1. VNbO4 in I-4m2: DFT-PBEsol net magnetic moment 0.31 μB per atom
2. hexagonal K<sub>2</sub>CdZnP<sub>2</sub> in P-6m2: DFT-r2SCAN elastic Debye temperature 301.6 K
3. InCu7O4 in P2/m: DFT-PBE (remark: doubtful: the gap is so narrow that the bands may be inverted) hole mass (harmonic mean over directions) 0.955 m_e
4. tetragonal pentaniobium trisilicide (Nb<sub>5</sub>Si<sub>3</sub>) in I4/mcm: DFT-PBE volume 16.2 Å³ per atom [expt.: volume = 16.03 Å³/atom (diffraction)]
5. layered hexagonal scandium nitride, started as wurtzite: DFT (LDA) (remark: doubtful: it includes the strain energy of another functional's geometry) energy relative to the rocksalt structure 160.0 meV/atom
6. rhombohedral ordered MgTe<sub>0.25</sub>Se<sub>0.75</sub> in R3m, -2% biaxial strain in the (0001) plane: DFT-r2SCAN mean electron effective mass 0.21 electron masses
7. L10 NiFe in P4/mmm, at 20 GPa: DFT-r2SCAN net magnetic moment 1.75 μB per atom [expt.: Fe0.5Ni0.5 (alloy, Fm-3m) at ambient pressure: saturation moment per atom = 1.56 μB (single crystal, 300 K, disordered, volume magnetization)]
8. tetragonal ordered Sn<sub>0.25</sub>Si<sub>0.25</sub>Ge<sub>0.5</sub> in P-4m2: DFT-PBE bulk modulus 57 GPa
9. monoclinic FeMoPSb in Pm: DFT-PBE density of states within about 0.2 eV of the Fermi level 0.764 states/eV per atom, spin polarisation near the Fermi level -18.06 %, largest spin moment on one atom 1.063 μB
10. monoclinic Pb<sub>3</sub>Ge<sub>8</sub>C in Pm: DFT (LDA) volume 23.7 Å³ per atom
11. Ni6MoO12 in R-3: PBE+U largest spin moment on one atom 1.510 μB
12. Co2GeSi in P4/mmm, on the lattice of Ru2GeSi: DFT-PBEsol net magnetic moment 0.35 μB per atom
13. monoclinic CPb<sub>2</sub>O<sub>6</sub> in C2: MACE-MPA-0+D3(BJ) (machine-learned potential) formation energy -1.07 eV per atom
14. Pt3Ge2 in Cmcm, -2.4% uniaxial strain along [010]: DFT-PBE density of states within about 0.2 eV of the Fermi level 0.396 states/eV per atom
15. tetragonal ordered Si<sub>0.5</sub>Ge<sub>0.5</sub> in I-4m2, -2.4% biaxial strain in the (001) plane: HSE06@PBE calculated smallest direct gap 1.237 eV
16. layered perovskite strontium orthotitanate: MACE-MPA-0 (machine-learned potential) volume 14.0 Å³ per atom [expt.: volume = 13.58 Å³/atom (diffraction)]